Simulation summary

r²SCAN+rVV10 predicts that CoGa4 [R-3m] has a shear modulus of 46 GPa and a Young's modulus of 116 GPa. DFT-r2SCAN gives Ba2In7Ge [P-4m2] a density of 6.44 g/cm³, an energy above competing phases of 24 meV/atom, a cohesive energy of 2.95 eV/atom and a states at Fermi level of 0.26 per eV per atom. r²SCAN+rVV10 gives Sb4O5Br2 [P21/c] a density of 5.34 g/cm³, an energy above competing phases of -7 meV/atom and a cohesive energy of 3.88 eV/atom. DFT-r2SCAN gives Mn3Pd [P-4m2] a formation energy of -0.27 eV per atom. DFT-r2SCAN predicts that an isolated Co solute atom in Hf6C2N3 [P-31m] has a heat of solution of Co of 1.66 eV, a heat of solution of Co at saturation of 2.48 eV and a change of volume by one atom of Co of 11.0 Å³. DFT-r2SCAN gives Zn8OsTa7O28 [P1] a formation energy of -2.41 eV per atom. DFT-r2SCAN gives LiPd6Pt [Fm-3m] a volume of 14.6 Å³ per atom. r²SCAN+rVV10 predicts that copper chromium thiophosphate (CuCrP2S6) [C2/c] has a shear modulus of 21 GPa and a Young's modulus of 54 GPa. DFT-r2SCAN gives Ta11PdSi24 [C2] a volume of 14.4 Å³ per atom. DD-RSH-CAM with spin-orbit coupling gives MgZnS2 [P-4m2] a theoretical band gap of 4.71 eV. Experiment gives Tl2HgSnSe4 (I-42m) a band gap of 1.26 eV. GW (G₀W₀@r²SCAN) gives Tl2HgSnSe4 [I-42m] (start: r²SCAN) a theoretical band gap of 1.46 eV. DFT-HSE06 gives rock-salt lead polonide a theoretical least direct gap of 0.65 eV and a theoretical band gap with spin-orbit coupling of 0.00 eV. DFT-r2SCAN predicts that MgHgZn2Se4 [I-42m] has an electronic permittivity of 6.50. DFT-r2SCAN gives the (01-1) surface of Ag2VO2(AsO4) [P-1] (remark: perhaps lowered by a distortion) a surface energy of 0.31 J/m². DFT-r2SCAN gives the (2-12) surface of Mn4Fe3Al2 [P-1] a work function of 4.38 eV. r²SCAN+rVV10 gives the (010) K3SeI surface [Pnma] (remark: perhaps lowered by a distortion) a surface energy of 0.30 J/m². DFT-r2SCAN gives MnNi2 [Immm] a formation energy of -0.13 eV per atom. RPBE gives the (20-1) surface of RuGe2 [C2/m] a work function of 4.57 eV. HSE06, as a correction to r²SCAN+rVV10 predicts that the (102) BaCdPF surface [P4/nmm] has an ionisation energy by HSE06 of 3.86 eV and an electron affinity by HSE06 at the most stable face of 2.01 eV. r²SCAN+rVV10 predicts that Ca3Cu4Ge4 [Immm] has a density of 5.64 g/cm³, an energy above competing phases of 39 meV/atom, a cohesive energy of 4.02 eV/atom and a states at Fermi level of 0.44 per eV per atom. DFT-r2SCAN gives Cu3AsS4 [I-42m] an energy of the cheapest swap of two unlike atoms of 1.66 eV. DFT-r2SCAN predicts that the (010) Ir7MoN16 surface [P1] has a surface energy of 1.56 J/m². DFT-HSE06 gives AgCuIn2Te4 [I-42m] a theoretical least direct gap of 0.72 eV and a theoretical band gap with spin-orbit coupling of 0.48 eV. DFT-r2SCAN gives Ba5As3 [P63/mcm] (remark: the magnetic order is undecided) a magnetic moment of 0.12 μB per atom.